1. orthorhombic AlPS4 (P222, No. 16): r2SCAN net magnetic moment μ 0.0 μ_B/atom
2. monoclinic Cr2F5 (C2/c, No. 15), element: Cr: r2SCAN+U+V (U and V by linear response) largest magnetic moment on any atom calculated with r2SCAN+U+V 3.11 μ_B
3. Pd2IrSb (Fm-3m): r2SCAN net magnetic moment μ 0.0 μ_B/atom
4. ilmenite-type LiAsO3: PBE mean atomic volume 10 Å^3/atom; vs experimental value: volume 9.48 Å³/atom (diffraction)
5. orthorhombic Sr2CaBr6 (Pbcn, No. 60), gap: HSE06: the Bethe-Salpeter equation (on r2SCAN's bands) BSE-calculated electron–hole binding energy of the lowest-lying spin-singlet exciton 0.819 eV
6. KMgGeS3 (Cm): r2SCAN heat of formation -1.1 eV per atom
7. monoclinic RbNaZrF6 (C2/m, No. 12): r2SCAN0 computed energy band gap 9.6 eV
8. rhombohedral Ti6Mn7H3 (R32, No. 155), double counting: fixed, kelvin: 600: PBEsol+DMFT at 600 K with a fixed double counting, paramagnetic DMFT bandgap E_g in the PM phase 0.0 eV, DMFT mass renormalization 2.1, electronic specific heat coefficient γ per formula unit from dynamical mean-field theory 114.7 mJ/(mol K²), largest long-lived local moment of the paramagnet along a single axis from dynamical mean-field theory 1.2 μ_B, maximum instantaneous local moment along a single axis (DMFT) 2.47 μ_B
9. Ga2SnGe2Te3 (R3m): TASK computed offset of the lowest direct gap above the band gap from the TASK meta-GGA 0.00 eV
10. TlFeO3 (Pnma): r2SCAN G 69 GPa, modulus of elasticity in tension 184 GPa
11. rhombohedral LiCdRe3N6 (R3, No. 146): PBE heat of formation -0.1 eV per atom
12. orthorhombic Be2ThB2O7 (Pmn21, No. 31): HSE06 computed minimum direct band gap 6.52 eV, volumetric mass density 6.38 g/cm3